Calculated properties

crystal	symmetry	theory	formation energy per atom [eV per atom]	lab value
monoclinic Hf4Ir2Pd2Sn2SbAs	Pm	r2SCAN	-0.7	-
monoclinic TiS2	C2/m	r2SCAN+rVV10	-1.5	TiS2 (A (low-temperature solid), P-3m1): formation enthalpy -407.1 kJ/mol (298 K)
rhombohedral Na3LiSi3B9	R-3m	r2SCAN	-0.1	-
L12 Fe3Ga	Pm-3m	r2SCAN	-0.1	-
triclinic Bi8Ge3O18	P1	r2SCAN	-1.4	-
ZnAl2SiN4	I-4	r2SCAN	-1.3	-
monoclinic SiTeO4	P2_1/m	r2SCAN	-2.0	-
BaY4AcO8	Pmn21	r2SCAN	-3.5	-
orthorhombic RhGe	Pnma	r2SCAN	-0.6	formation enthalpy -110 kJ/mol (by direct synthesis calorimetry)
cubic PtCd3	Pm-3m	r2SCAN	-0.2	-
triclinic Na7Mg8Au7HfSn3Sb2O28	P1	r2SCAN	-1.9	-
tetragonal VO(AsO4)	P4/n	r2SCAN+rVV10	-1.9	-
N-Nb2O5	-	r2SCAN	-2.9	Nb2O5 (monoclinic): formation enthalpy -1897 kJ/mol (298 K)
BaLaZnFeO5	P4mm	HSE06	-2.4	-
KPbBiTeO6	P21	r2SCANh	-1.3	-
Na4Mg2Sn6B9N9Se16	P-6m2	r2SCAN+rVV10	-1.0	-